DFT results

Calculations on cadmium thioaluminate in R3̄m, No. 166 with vdW-DF3-opt2 yield a formation energy per atom of -1.02 eV per atom.
Calculations on TiFeIrZn in F4̄3m, No. 216 with MS-B86bl yield a volume of 13.4 Å³ per atom.
Calculations on Mo4S7Te in R3m with PET-OMat-S (machine-learned potential) yield an elastic stiffness constant C44 of 24.42 GPa, a Hill-averaged Poisson ratio of 0.332, a longitudinal sound speed in the polycrystalline material of 4.300 km/s, a transverse acoustic velocity vT in polycrystalline form of 2.157 km/s and a Debye characteristic temperature from elastic data of 267.2 K.
With DFT-PBEsol, we obtain for TaW₆ in R3̄m, No. 166 an intrinsic resistivity at 300 K of 4.5 micro-ohm cm.
With MACE-MPA-0 (machine-learned potential), we obtain for SnPtO4 in Cmmm a polycrystalline shear modulus in the Voigt-Reuss-Hill approximation of 71.98 GPa, an E_Hill of 189.8 GPa, a Hill-averaged Poisson ratio of 0.318, a longitudinal sound speed in the polycrystalline material of 5.578 km/s, a transverse acoustic velocity vT in polycrystalline form of 2.880 km/s and a Debye characteristic temperature from elastic data of 418.7 K.
With HISS, we obtain for SnGe₂SiO₈ in P4̄, No. 81 a conduction-band effective mass of 0.59 m0.
With rev-vdW-DF2, we obtain for B1 indium monoselenide (+3% strain along the [001] axis, no transverse cell relaxation) a theoretical band gap Eg of 0.00 eV. In experiments on unstrained InSe (phase not stated), the band gap is 1.2 eV (approximate).
With PET-MAD-S 1.6+D3(BJ) (machine-learned potential), we obtain for YClBr₂ in C2/m, No. 12 a volume of 33.8 Å³ per atom.
With hybrid DFT (HSE06), we obtain for HgZnTe₂ in P4̄m2, No. 115 a unit cell dimension a of 4.484 Å, a c-axis lattice parameter of 12.76 Å, a ρ_calc of 6.746 g/cc and an average nearest-neighbor distance of 2.734 Å.
With hybrid DFT (HSE06), we obtain for MgAuCu₂ in I4/mmm, No. 139 an electronic density of states near the Fermi level (within about 0.2 eV) of 0.239 states/eV per atom and a Fermi velocity averaged over the Fermi surface of 13.86 10⁵ m/s.
Calculations on Lu₅InWO₁₂ in P1, No. 1 with DFT (r2SCAN) yield a static dielectric constant of 25.0.
Calculations on MgZn2O3 in I4/mmm (+1.5% biaxial strain in the (001) plane) with hybrid DFT (HSE06) yield a theoretical minimum vertical band gap of 4.297 eV. Measurements on MgZn2O3 (alloy, P63mc) find a band gap of 3.99 eV (film, optical transmission).
With DFT-PBEsol, we obtain for Ba₄ZnIn in P4/mmm, No. 123 an elastic stiffness constant C44 of 10.05 GPa, a Drude plasma energy ħω_p averaged over directions of 2.807 eV, a free-carrier plasma energy in the ab plane of 3.260 eV, an intraband plasma energy for polarisation parallel to the c axis of 1.541 eV, a ⟨ρλ⟩ (orientational average) of 27.76 10⁻¹⁶ Ω m² and a bulk resistivity × MFP, basal plane of 21.43 10⁻¹⁶ Ω m².
Calculations on K4InI3Br2 in C2/m with DFT-PBEsol yield a volume of 39.4 Å³ per atom.
With hybrid DFT (HSE06), we obtain for BaAg₂O₂ in I4₁/amd, No. 141 a volume of 18.8 Å³ per atom.
With PBEsol+DMFT, we obtain for Mo₂Co₃Ag in P6̄m2, No. 187 (at the lattice parameters of Mo₂Co₃Ni) a theoretical band gap Eg of 0.00 eV.
With N12, we obtain for InGaP₂ in Cmmm, No. 65 (external pressure of 6 GPa) a theoretical minimum vertical band gap of 1.358 eV. Measurements on Ga0.5In0.5P (alloy, F-43m) at ambient pressure find a band gap of 1.9 eV (298 K, direct, random alloy (disordered Ga/In)).
Calculations on MnSn in P213 (on the lattice of MnGe) with DFT (r2SCAN) yield a magnetic moment of 1.10 μB/atom.
With BEEF-vdW, we obtain for CsLiGeF₆ in P312, No. 149 (under biaxial strain of -3% in the (0001) plane) a strain energy of 6.683 meV atom⁻¹ and a half-trace of the in-plane stress tensor (compression negative) of -1.776 GPa.
With DFT-PBEsol, we obtain for Al₃BN₂P₂ in P3m1, No. 156 (remark: without LO-TO splitting) a highest optical phonon frequency at Γ of 865 cm-1.
Calculations on Cu2Ga2STe3 in C2 with DFT (LDA) yield a theoretical band gap Eg of 0.28 eV.
Calculations on alpha-zirconium in P6₃/mmc, No. 194 with SCAN yield an electronic density of states near the Fermi level (within about 0.2 eV) of 0.936 states/eV per atom and a Fermi velocity averaged over the Fermi surface of 3.283 10⁵ m/s.
With vdW-DF2, we obtain for Zr2PtH2 in I4/mmm a theoretical band gap Eg of 0.00 eV.
Calculations on PtAu₅ in Cmmm, No. 65 with HISS yield a theoretical band gap Eg of 0.00 eV.
With HISS, we obtain for CaZnO₂ in P3₁21, No. 152 (remark: without LO-TO splitting) a highest optical phonon frequency at Γ of 654 cm-1.
Calculations on MoIrGe in Imma with BEEF-vdW yield a volume of 15.2 Å³ per atom.
With hybrid DFT (HSE06), we obtain for CaLaPt in Cmcm, No. 63 a theoretical band gap Eg of 0.00 eV.
Calculations on ScHfZr₃ in Cm, No. 8 with hybrid DFT (HSE06) yield a volume of 23.4 Å³ per atom.
Calculations on Ba₃SrZn₂As₂Sb₂ in Pm, No. 6 with DFT (LDA) (remark: doubtful: it includes the strain energy of another functional's geometry) yield a formation energy per atom of -0.87 eV per atom.
Calculations on Al₇P₂As₃Sb₂ in R3m, No. 160 with HSEsol yield a theoretical minimum vertical band gap of 1.306 eV.
Calculations on KInCl₄ in I4₁/a, No. 88 with DFT-PBEsol yield a volume of 29.6 Å³ per atom.
Calculations on B₃PAsSb in Imm2, No. 44 with mBJ yield a theoretical band gap Eg of 1.14 eV.